{"formula": "fluorite-type cobalt disilicide", "experimental value": "CoSi2 (Fm-3m): bulk modulus 158 GPa (298 K, 660 A film on Si(100), from fitted C11 and C12, Brillouin scattering)", "xc": "PET-OMat-S (machine-learned potential)", "bulk elastic modulus [GPa]": 178}
{"formula": "FeCoNi", "sg": "I4mm", "experimental value": "FeCoNi (alloy, Fm-3m): bulk modulus 177 GPa (from single-crystal sound velocities)", "xc": "PET-OMat-S (machine-learned potential)", "bulk elastic modulus [GPa]": 170}